Calculations on B$_2$Be$_2$N$_5$P (#5) with DD-r2SCANH yield a computed band-gap energy of 5.81 eV.

Calculations on Al7Cr3Te14 (P-3) with r2SCAN+U+rVV10 yield a theoretical density of 4.86 g/cm^3, an energy above the lowest-energy combination of other phases of 29 meV atom⁻¹ and an electronic density of states at the Fermi level N(E$_F$) of 0.15 per eV per atom.

With r2SCAN+D4, we obtain for AgTe$_6$Th$_2$Y (#12) a theoretical density of 6.45 g/cm^3.

Calculations on Al$_8$P$_6$Te$_3$ (#156) with HSE06 yield a computed band-gap energy of 0.94 eV.

Calculations on tetragonal CaO$_3$Ti with r2SCANh yield a volume of 11.1 Å3/atom. In experiments on CaO3Ti (I4/mcm), the volume is 11.76 Å³/atom (298 K, diffraction).

Calculations on B4As3S4 (P-3) with G0W0 with spin-orbit coupling yield a computed band-gap energy of 2.35 eV.

With r²SCAN, we obtain for the (40-41) surface of Ce3Y5O13 (R-3) a surface energy of 0.86 J/m^2.

Calculations on the (20$\bar{1}$) facet of NiSc$_2$Si$_2$ (#12) with r²SCAN yield a surface energy of 1.28 J/m^2.

With r²SCAN, we obtain for SbSeTa$_4$ (#65) a theoretical density of 11.37 g/cm^3, a cohesive energy (E$_{coh}$) of 6.47 eV/atom and an electronic density of states at the Fermi level N(E$_F$) of 0.352 per eV per atom.

With r²SCAN, we obtain for Nb$_3$O$_6$Sc (#148) a largest local moment of 0.10 Bohr magnetons, a volume magnetization μ$_{0M}$ of 0.00 T and an energy of the lowest non-ferromagnetic order relative to the ferromagnetic state of -9 meV per magnetic atom.

Calculations on Ag$_3$AuIn$_2$O$_{24}$S$_6$ (#2) with r2SCAN, at 300 K with vibrations yield a r2SCAN volume at room temperature including vibrational effects of 13.75 Å3/atom.

With r²SCAN, we obtain for the (0001) facet of B$_7$HfHgSc$_3$ (#164) a work function φ of 4.34 eV.

With r²SCAN, we obtain for Ta49Ni11Si12 (P422) a shear modulus of 120 GPa and a Young's modulus of 306 GPa.

Calculations on RhPd3ZnIn3 (P4/nmm) with r²SCAN yield a shear modulus of 37 GPa and a Young's modulus of 104 GPa.

Calculations on Mg$_2$MoPt$_2$S$_{16}$W$_3$ (#35) with r2SCAN+rVV10 yield a computed minimum direct band gap of 0.93 eV.

Calculations on SbSn$_2$Te (#166) with r2SCAN+rVV10 yield a volume of 31.0 Å3/atom.

Calculations on Ba$_2$MnO$_3$ (#62) with r2SCAN+U yield a net magnetization of 0.00 Bohr magnetons per atom.

With r²SCAN, we obtain for AsPPt (#198) a bulk modulus B of 171 GPa.

Calculations on AlB2-type B$_2$Mn with r²SCAN yield a net magnetization of 0.00 Bohr magnetons per atom. In experiments on it, the saturation moment per atom is 0.19 μB (per Mn atom, corrected for Mn3B4 impurity).

With HSE06+TS (on r2SCAN+rVV10's structures), we obtain for 2H-NbS$_2$ (#194) (scheme: MBD-FI, parts: layers) an exfoliation energy per unit area (HSE06+TS-vdW) of 36.6 meV Å⁻².

Calculations on BaO$_5$Sr$_4$ (#164) with r²SCAN yield a computed band-gap energy of 3.50 eV.

Calculations on CaCdHf$_2$O$_6$ (#11) with r²SCAN yield a formation enthalpy of -3.21 eV/atom.

Calculations on CdHgK$_4$Te$_2$ (#166) with r2SCAN+rVV10 yield a net magnetization of 0.00 Bohr magnetons per atom.

With r²SCAN, we obtain for GaReW$_2$ (#129) a computed band-gap energy of 0.00 eV.